When LuRuIn5 [P4/mmm] is calculated with PBEsol+DMFT, the maximum long-time d-shell magnetic moment in the paramagnetic phase is 0.097 Bohr magnetons, the largest instantaneous d-electron local moment is 1.441 Bohr magnetons and the mass enhancement m*/m is 1.077. We ran r2SCAN on Cl₆K₂LaRb [R3] and found that its lowest ω_opt(Γ) (< 0 if imaginary) is 52.47 1/cm, its ε∞ (isotropic average) is 2.323, its mean long-wavelength refractive index is 1.524 and its ne − no is -0.006. When MgSiF6 [Fm-3m] is calculated with r2SCAN, the me* is 0.58 m_0. When AuCa₂N [R3̄m] is calculated with HSE06, the volume is 20.6 Å3/atom. When AuCa2N (Cmcm) is measured, the volume is 19.89 Å³/atom (diffraction). When Al₄Co₅Ge [P4/mmm] is calculated with MACE-MPA-0 (machine-learned potential), the second-order elastic constant C44 is 124.1 GPa, the ν_VRH is 0.276, the vL (polycrystal) is 6.939 km s⁻¹, the polycrystalline shear wave velocity is 3.859 km s⁻¹ and the Debye temperature ΘD from the average sound velocity is 564.9 K. We ran HISS on Ni₅PTi [P4/mmm] and found that its computed band gap is 0.00 eV. We ran HSE06 on In2Al4P3Sb3 [P3m1] and found that its volume is 26.4 Å3/atom. We ran TM on BaLaNO [R3m] and found that its hole conductivity effective mass (directional harmonic mean) is 1.229 m_0. When GeSe (germanium selenide) [Cmcm] is calculated with r²SCAN+rVV10, the enthalpy of formation is -0.21 eV atom⁻¹. When GeSe (Pnma) is measured, the formation enthalpy is -50.3 kJ/mol (298.15 K). We ran r2SCAN on Al₃AsGaNP₂ [Pm] and found that its density ρ is 3.458 g/cm^3, its average nearest-neighbor distance is 2.159 Å, its a-axis length is 6.074 Å, its b is 3.683 Å, its c lattice constant is 6.472 Å and its ∠(a, c) of the conventional cell is 90.36 degrees. When As₃Ga₅PSb [R3m] is calculated with HISS, the computed Eg (direct) is 0.946 eV. We ran PBEsol on Al₃GaSb₄ [Cm] and found that its incompressibility is 53 GPa. We ran LDA on CrFe₃Zr₂ [R3̄m] (remark: not the ground state) and found that its density of electronic states g(E) within roughly 0.4 eV on either side of the Fermi level is 1.398 states/eV per atom, its spin polarisation in the vicinity of the Fermi level is -5.08 % and its maximum local spin moment is 1.331 Bohr magnetons. When PtV₅ [Cmmm] is calculated with r2SCAN, the density of electronic states g(E) within roughly 0.2 eV on either side of the Fermi level is 0.651 states/eV per atom. When Sr₂GeO₄ (strontium orthogermanate) [I4/mmm] is calculated with r2SCAN, the volume is 13.0 Å3/atom. When K₂SnSrTe₄ [I4̄2m] (uniaxial strain ε = +0.75% along [100]) is calculated with SevenNet-0+D3(BJ) (machine-learned potential), the strain-induced change in total energy is 0.149 meV per atom and the uniaxial normal stress (compression negative) is 0.189 GPa. When HZnOF [Pnma] (+3% shear strain between [100] and [010]) is calculated with HSE06, the computed band gap is 4.77 eV. In the lab, unstrained HZnOF (Pna21) shows an optical gap of 3.6 eV (298 K, direct transition assumed in Tauc analysis, UV-Vis Tauc plot). We ran PET-OMat-S (machine-learned potential) on As₃B₃GaSb [Cm] and found that its enthalpy of formation is 0.23 eV atom⁻¹. We ran r²SCAN+D3(BJ) on As₂CaGeO₈ [C2/m] and found that its lowest ω_opt(Γ) (< 0 if imaginary) is -29.51 1/cm, its ε∞ (isotropic average) is 3.222 and its mean long-wavelength refractive index is 1.795. When RbK2TeH [P4/mmm] is calculated with PBEsol, the volume is 31.1 Å3/atom. We ran r2SCAN on SSe₃Sn₅Te [R3m] and found that its computed band gap is 0.28 eV. We ran PBEsol on CGe2Si7 [R3m] and found that its enthalpy of formation is 0.24 eV atom⁻¹. When CsCl-type InRh (-1.6% (110) biaxial strain) is calculated with HSE06, the computed band gap is 0.00 eV. When cinnabar (HgS) [P3221] is calculated with M08-SO, the computed Eg (direct) is 4.309 eV. Measurements on HgS (P3221) find a band gap of 2.1 eV (cinnabar (alpha), direct). We ran PBEsol on CoAsS (cobalt sulfarsenide) [Pmn2₁] (+1.2% shear, axes [010] and [001]) and found that its density of electronic states g(E) within roughly 0.2 eV on either side of the Fermi level is 0.087 states/eV per atom, its strain-induced change in total energy is 0.873 meV per atom and its shear stress τ is 1.635 GPa. When CoIn₄ [I4/mmm] is calculated with PBEsol (remark: without LO-TO splitting), the highest phonon wavenumber at q = 0 (without LO–TO splitting) is 185 1/cm. We ran HSE06+D3(BJ) on S₃Se₃SnW₂ [Cm] (+0.8% (001) biaxial strain) and found that its computed Eg (direct) is 0.986 eV, its strain-induced change in total energy is 1.801 meV per atom and its average of the two in-plane principal stresses (tension taken as positive) is 1.816 GPa. When Ca₂Ga₂SrZn₂ [R3̄m] is calculated with PBEsol, the lowest ω_opt(Γ) (< 0 if imaginary) is 61.38 1/cm, the phonon-limited basal-plane resistivity at 300 K is 39.21 μΩ·cm, the phonon contribution to the c-axis resistivity at 300 K is 61.76 μΩ·cm, the electron-phonon coupling strength λ is 0.352 and the conduction-electron mean free path at 300 K is 7.134 nm. We ran PBEsol on Cd5SeTe4 [I-4m2] and found that its computed band gap is 0.54 eV. Experimentally, Cd5SeTe4 (alloy, F-43m) has a band gap of 1.43 eV (photoluminescence). We ran r²SCAN+D3(BJ) on KRbTl2O2 [Cm] (-2.4% biaxial strain in the (010) plane) and found that its strain-induced change in total energy is 4.859 meV per atom and its average of the two in-plane principal stresses (tension taken as positive) is -1.389 GPa. We ran MACE-MPA-0 (machine-learned potential) on modified-fluorite ruthenium dioxide and found that its enthalpy of formation is -1.06 eV atom⁻¹. When RuO2 (tetragonal, P42/mnm) is measured, the formation enthalpy is -305 kJ/mol (298 K). We ran PBEsol on InGa3As2Bi2 [Amm2] and found that its volume is 28.4 Å3/atom.